When Hg₂Pb₂AsP₂Sb (space group C2) is calculated with PBEsol, the density of states within about 0.2 eV of the Fermi level is 0.140 states/eV per atom, the shear modulus (Hill average) is 16.89 GPa, the Young's modulus (Hill average) is 45.53 GPa, the Poisson's ratio (Hill average) is 0.348, the longitudinal speed of sound in a polycrystal is 3.089 km/s and the transverse speed of sound in a polycrystal is 1.492 km/s.
We ran HSE06 on NiCo (space group Pm-3m) and found that its density of states within about 0.2 eV of the Fermi level is 0.628 states/eV per atom, its spin polarisation near the Fermi level is -59.81 % and its largest spin moment on one atom is 2.168 μB. Experiment gives NiCo (alloy, Fm-3m) an ordered moment of 1.8 μB (for Co, neutron diffuse scattering).
When Sc₃Pt₂Au (space group P4/mmm) is calculated with r2SCAN, the density of states within about 0.2 eV of the Fermi level is 0.564 states/eV per atom.
When Zr2N (space group P-3m1) is calculated with LDA, the density of states within about 0.2 eV of the Fermi level is 1.029 states/eV per atom and the mean Fermi velocity is 2.513 10⁵ m/s.
We ran MS-PBEl on Y3PBi2 (space group P-3m1) and found that its density of states within about 0.2 eV of the Fermi level is 0.199 states/eV per atom.
When MgLaPt (space group P4/nmm) is calculated with MS-PBEl, the density of states within about 0.2 eV of the Fermi level is 0.660 states/eV per atom.
When IrCuPt4 (space group I422) is calculated with PBEsol, the density of states within about 0.2 eV of the Fermi level is 1.172 states/eV per atom, the Drude plasma energy (mean over directions) is 3.499 eV, the Drude plasma energy (in the basal plane) is 2.762 eV, the Drude plasma energy (along c) is 4.634 eV, the resistivity times mean free path, ρλ (mean over directions) is 12.36 10⁻¹⁶ Ω m² and the resistivity times mean free path, ρλ (in the basal plane) is 18.44 10⁻¹⁶ Ω m².
We ran PBEsol on SrCu₂Si (space group P6₃/mmc) and found that its density of states within about 0.2 eV of the Fermi level is 0.360 states/eV per atom, its shear modulus (Hill average) is 34.07 GPa, its Young's modulus (Hill average) is 87.93 GPa, its elastic constant C11 is 172.9 GPa, its elastic constant C12 is 63.86 GPa and its elastic constant C13 is 20.90 GPa.
When Rh₂ZnGa (space group P4/mmm) is calculated with r²SCAN+D3(BJ), the density of states within about 0.2 eV of the Fermi level is 0.259 states/eV per atom and the mean Fermi velocity is 7.626 10⁵ m/s.
We ran WC+SOC on NbS (space group P6̄m2) ((101̄0) biaxial strain, ε = -2%) and found that its density of states within about 0.2 eV of the Fermi level is 0.604 states/eV per atom and its mean Fermi velocity is 5.693 10⁵ m/s.
We ran HSE06 on Zr₃In₂Al (space group P4/mmm) and found that its density of states within about 0.2 eV of the Fermi level is 0.510 states/eV per atom.
We ran HSE06 on Si₅C (space group P3m1) (keeping the Ge₅C lattice) and found that its density of states within about 0.2 eV of the Fermi level is 0.024 states/eV per atom.
When TiAg₅ (space group P4/mmm) (keeping the ZrAg₅ lattice) is calculated with vdW-DF2, the density of states within about 0.2 eV of the Fermi level is 0.605 states/eV per atom, the spin polarisation near the Fermi level is 10.73 % and the largest spin moment on one atom is 0.866 μB.
We ran PBEsol on NbW4Mo (space group C2/m) (-3% uniaxial strain along [010]) and found that its density of states within about 0.2 eV of the Fermi level is 0.414 states/eV per atom, its energy relative to the unstrained cell is 14.83 meV/atom and its uniaxial stress, positive in tension is -9.928 GPa.
We ran PBEsol on Ir₂PtCuAl₄ (space group C222) and found that its density of states within about 0.2 eV of the Fermi level is 0.312 states/eV per atom, its shear modulus (Hill average) is 93.62 GPa, its Young's modulus (Hill average) is 243.3 GPa, its Poisson's ratio (Hill average) is 0.299, its longitudinal speed of sound in a polycrystal is 5.357 km/s and its transverse speed of sound in a polycrystal is 2.866 km/s.
We ran LDA on RuAg (space group P3m1) and found that its density of states within about 0.2 eV of the Fermi level is 1.034 states/eV per atom and its largest spin moment on one atom is 0.002 μB.